{"compound": "Sc5As4Se", "space_group": "Immm, orthorhombic", "method": "SevenNet-l3i5 (machine-learned potential)", "remark": "without LO-TO splitting", "highest optical phonon frequency at Γ [1/cm]": 222}
{"compound": "Al2PbZrO6", "space_group": "R3, rhombohedral", "method": "SevenNet-l3i5+D3(BJ) (machine-learned potential)", "remark": "without LO-TO splitting", "highest optical phonon frequency at Γ [1/cm]": 714}
{"compound": "Na2LiAsSe4", "space_group": "I-4", "method": "DFT-PBEsol", "remark": "without LO-TO splitting", "highest optical phonon frequency at Γ [1/cm]": 393}
{"compound": "TaCu3", "space_group": "P-6m2, hexagonal", "method": "EAM (force field)", "remark": "without LO-TO splitting", "highest optical phonon frequency at Γ [1/cm]": 244}
{"compound": "Sr3Ga2O6", "space_group": "I4/mmm, tetragonal", "method": "MACE-MPA-0 (machine-learned potential)", "remark": "without LO-TO splitting", "highest optical phonon frequency at Γ [1/cm]": 607}
{"compound": "C2H10N2O5", "space_group": "P21212, orthorhombic", "system": "external pressure of 2 GPa", "method": "rVV10", "remark": "without LO-TO splitting", "highest optical phonon frequency at Γ [1/cm]": 3206}
{"compound": "TiFeN", "space_group": "P4/nmm, tetragonal", "method": "SevenNet-l3i5 (machine-learned potential)", "remark": "without LO-TO splitting", "highest optical phonon frequency at Γ [1/cm]": 585}
{"compound": "ordered In0.625Ga0.375Se", "space_group": "P3m1, trigonal", "method": "MACE-MPA-0+D3(BJ) (machine-learned potential)", "remark": "without LO-TO splitting", "highest optical phonon frequency at Γ [1/cm]": 275}
{"compound": "Ca2AgHgAs2", "space_group": "P-6m2, hexagonal", "method": "MACE-MPA-0 (machine-learned potential)", "remark": "without LO-TO splitting", "highest optical phonon frequency at Γ [1/cm]": 184}
{"compound": "Pb2UP2O10", "space_group": "C2/m", "method": "DFT-PBEsol", "remark": "without LO-TO splitting", "highest optical phonon frequency at Γ [1/cm]": 1069}
{"compound": "CClN", "space_group": "I4mm, tetragonal", "method": "DFT (LDA)", "remark": "without LO-TO splitting", "highest optical phonon frequency at Γ [1/cm]": 2233, "measured": "CClN (Pmmn): highest zone-centre phonon 2210 cm⁻¹ (polycrystal, 78 K, Raman)"}
{"compound": "Ru2NiSn", "space_group": "P4/mmm, tetragonal", "method": "DFT-r2SCAN", "remark": "without LO-TO splitting", "highest optical phonon frequency at Γ [1/cm]": 272}